Q: What does GGA-PBE give for NaZnAs (P4/nmm)?
A: The calculated widest gap near the Fermi level is 0.495 eV and the calculated gap between filled and empty levels is 0.495 eV.

Task: estimate the GGA-PBEsol result for LiYS2 (R-3m).
Answer: calculated widest gap near the Fermi level 1.725 eV and calculated gap between filled and empty levels 1.725 eV

Q: What does optB86b-vdW give for 4H-SiC (P63mc)?
A: The calculated widest gap near the Fermi level is 2.251 eV and the calculated gap between filled and empty levels is 2.251 eV.
In the lab, it shows a band gap of 3.26 eV (4H polytype).

Q: What does GGA-PBE give for Cl substituting for O (next to 3 Mg and 1 Zn) in MgZnO2 (P3m1) (1 in 16)?
A: The calculated widest gap near the Fermi level is 1.296 eV and the calculated gap between filled and empty levels is 0.000 eV.
Experimentally, MgZnO2 (alloy, P63mc) has a band gap of 4.5 eV (film).

Q: What does GGA-PBE give for a neutral Cu-on-P antisite defect in enargite-type copper thiophosphate (32-atom cell)?
A: The calculated widest gap near the Fermi level is 0.642 eV and the calculated gap between filled and empty levels is 0.000 eV.

Task: estimate the HSE06@PBE result for a neutral O-site vacancy (site 3 of 5) in ordered Mg₀.₂Zn₀.₈O (No. 160) (30-atom cell).
Answer: calculated widest gap near the Fermi level 1.833 eV and calculated gap between filled and empty levels 1.833 eV
Measurements on Mg0.2Zn0.8O (wurtzite, P63mc) find a band gap of 3.58 eV (film, 300 K, UV-Vis transmittance and reflectance).

Task: estimate the r²SCAN result for a substitutional I impurity at the Se site (site 1 of 3) in a sheet of antimony triselenide (Sb₂Se₃) (16.7% I) (remark: doubtful).
Answer: calculated widest gap near the Fermi level 0.385 eV

Task: estimate the HSE06@PBE result for MoSeTe (P-3m1).
Answer: calculated widest gap near the Fermi level 0.935 eV and calculated gap between filled and empty levels 0.935 eV

Q: What does HSE06@PBE give for Pb₂RbI₅ (No. 140)?
A: The calculated widest gap near the Fermi level is 2.664 eV and the calculated gap between filled and empty levels is 2.664 eV.

Q: What does HSE06@PBE give for In2Al3As5 (C2)?
A: The calculated widest gap near the Fermi level is 1.468 eV and the calculated gap between filled and empty levels is 1.468 eV.

Task: estimate the r2SCAN+rVV10 result for titanium dioxide (TiO₂) (No. 62).
Answer: calculated widest gap near the Fermi level 3.319 eV and calculated gap between filled and empty levels 3.319 eV
As measured, TiO2 (anatase, I41/amd) has a band gap of 3.2 eV (bulk value).

Q: What does HSE06@PBE give for a neutral Cl self-interstitial in alpha-cesium chloride (No. 221) (32-atom cell)?
A: The calculated widest gap near the Fermi level is 3.582 eV, the calculated gap between filled and empty levels is 1.815 eV, the net spin moment of the cell is 1 μB and the largest spin moment on one atom is 0.228 μB.
Experimentally, undoped CsCl (Pm-3m) has a band gap of 8.2 eV.